InZr$_3$ in I4/mmm, Na at the Zr position (site 1 of 2), 1 of 27 replaced / r²SCAN / unit-cell edge length a 4.391 Å / lattice parameter c 9.340 Å / mean distance between the dopant and its 12 nearest neighbours 3.199 Å / ΔV$_{atom}$/V$_{atom}$ -0.117 %
Ga$_2$In$_3$As$_2$Sb$_3$ in I$\bar{4}$m2 / r²SCAN / unit-cell edge length a 4.389 Å / lattice parameter c 31.09 Å / density 5.541 g/cc / mean distance to the closest neighbouring atom 2.657 Å / minimum interatomic distance 2.553 Å
Ga$_2$Ni$_3$IrMn$_2$ in P$\bar{4}$m2, Li at the Ni position (site 2 of 3), 1 of 12 replaced / GGA-PBEsol / unit-cell edge length a 3.864 Å / lattice parameter c 6.544 Å / mean distance between the dopant and its 12 nearest neighbours 2.593 Å / ΔV$_{atom}$/V$_{atom}$ 0.433 %
rutile germanium oxide in P4$_2$/mnm, Se at the Ge position, 1 of 16 replaced / HSE / unit-cell edge length a 4.427 Å / lattice parameter c 2.881 Å / mean distance between the dopant and its 6 nearest neighbours 1.984 Å / ΔV$_{atom}$/V$_{atom}$ 1.521 %
CaGe2O5 in P-1, B substituting for Ge (site 1 of 3), 1 in 8 / r²SCAN / unit-cell edge length a 5.673 Å / length of lattice vector b 5.389 Å / lattice parameter c 6.623 Å / ΔV$_{atom}$/V$_{atom}$ -1.645 %
Mg$_3$Sr$_4$ in Cmmm, Cu at the Mg position, 1 of 12 replaced / r²SCAN / unit-cell edge length a 6.523 Å / length of lattice vector b 11.73 Å / lattice parameter c 7.264 Å / ΔV$_{atom}$/V$_{atom}$ -0.726 %
In$_6$Ti$_5$Hf in Immm / r²SCAN / unit-cell edge length a 4.239 Å / length of lattice vector b 8.601 Å / lattice parameter c 12.74 Å
silver bichromate (Ag$_2$Cr$_2$O$_7$) in C2/m, Pb at the Ag position, 1 of 6 replaced / r²SCAN / unit-cell edge length a 7.336 Å / length of lattice vector b 9.113 Å / lattice parameter c 4.885 Å / mean distance between the dopant and its 6 nearest neighbours 2.512 Å / ΔV$_{atom}$/V$_{atom}$ 1.144 %
Rh$_3$MgB in Pm$\bar{3}$m / r²SCAN / unit-cell edge length a 4.071 Å
MnSc$_2$Ge$_2$ in P4/mbm / r²SCAN (remark: not the ground state) / unit-cell edge length a 6.733 Å / lattice parameter c 4.026 Å
Mo$_6$NbTi in P4/mmm / r²SCAN / unit-cell edge length a 4.478 Å / lattice parameter c 6.339 Å / density 9.361 g/cc / mean distance to the closest neighbouring atom 2.742 Å / average nearest-neighbor distance around Nb (CN = 8) 2.746 Å
zinc-blende InP in F-43m, Ti substituting for In, 1 in 16 / r²SCAN / unit-cell edge length a 5.892 Å / mean distance between the dopant and its 4 nearest neighbours 2.449 Å / ΔV$_{atom}$/V$_{atom}$ -0.753 %
In$_3$NAsSb in Imm2, S at the N position, 1 of 5 replaced / r²SCAN / unit-cell edge length a 4.229 Å / length of lattice vector b 4.257 Å / lattice parameter c 17.53 Å / mean distance between the dopant and its 4 nearest neighbours 2.783 Å / ΔV$_{atom}$/V$_{atom}$ 3.758 %
MnNiS2O8 in P-3m1 / GGA-PBEsol / unit-cell edge length a 5.067 Å / lattice parameter c 6.147 Å / density 3.714 g/cc / mean distance to the closest neighbouring atom 1.594 Å / average nearest-neighbor distance around Ni (CN = 6) 2.027 Å
ZnHgSeTe in P1 / r²SCAN / unit-cell edge length a 4.342 Å / length of lattice vector b 7.479 Å / lattice parameter c 7.512 Å
L12-ordered Pt$_3$Cr, Pd at the Cr position, 1 of 8 replaced / r²SCAN / unit-cell edge length a 3.899 Å / mean distance between the dopant and its 12 nearest neighbours 2.787 Å / ΔV$_{atom}$/V$_{atom}$ 0.389 %
In$_2$Pd in I4/mcm / r²SCAN / unit-cell edge length a 6.565 Å / lattice parameter c 5.714 Å
InAu$_2$Th in Fm$\bar{3}$m / r²SCAN / unit-cell edge length a 7.145 Å / density 13.49 g/cc / mean distance to the closest neighbouring atom 3.094 Å / minimum interatomic distance 3.094 Å [lab value: a = 7.07 Å (diffraction)]
Mo4SSeTe6 in P1 / r²SCAN+rVV10 / unit-cell edge length a 3.462 Å / length of lattice vector b 5.996 Å / lattice parameter c 14.27 Å
Ag$_5$MgSr in I$\bar{4}$m2 / r²SCAN / unit-cell edge length a 7.265 Å / lattice parameter c 5.485 Å / density 7.472 g/cc / mean distance to the closest neighbouring atom 2.842 Å / minimum interatomic distance 2.743 Å
Sn$_2$Cd$_2$PAs$_3$ in C2 / r²SCAN / unit-cell edge length a 13.34 Å / length of lattice vector b 6.108 Å / lattice parameter c 6.077 Å
Cu$_2$Ag$_2$Pt$_3$ in C2/m / r²SCAN / unit-cell edge length a 8.896 Å / length of lattice vector b 3.933 Å / lattice parameter c 5.938 Å / density 14.89 g/cc / mean distance to the closest neighbouring atom 2.641 Å / average nearest-neighbor distance around Ag (CN = 12) 2.786 Å
RhPt8Pd2 in C2/m / r²SCAN / unit-cell edge length a 14.16 Å / length of lattice vector b 3.911 Å / lattice parameter c 6.200 Å / density 18.82 g/cc / mean distance to the closest neighbouring atom 2.749 Å / ∠(a, c) of the conventional cell 105.3 °
AlWO$_4$ in Cmmm, Cd at the W position, 1 of 4 replaced / r²SCAN / unit-cell edge length a 6.384 Å / length of lattice vector b 6.616 Å / lattice parameter c 2.975 Å / mean distance between the dopant and its 6 nearest neighbours 2.208 Å / ΔV$_{atom}$/V$_{atom}$ 5.385 %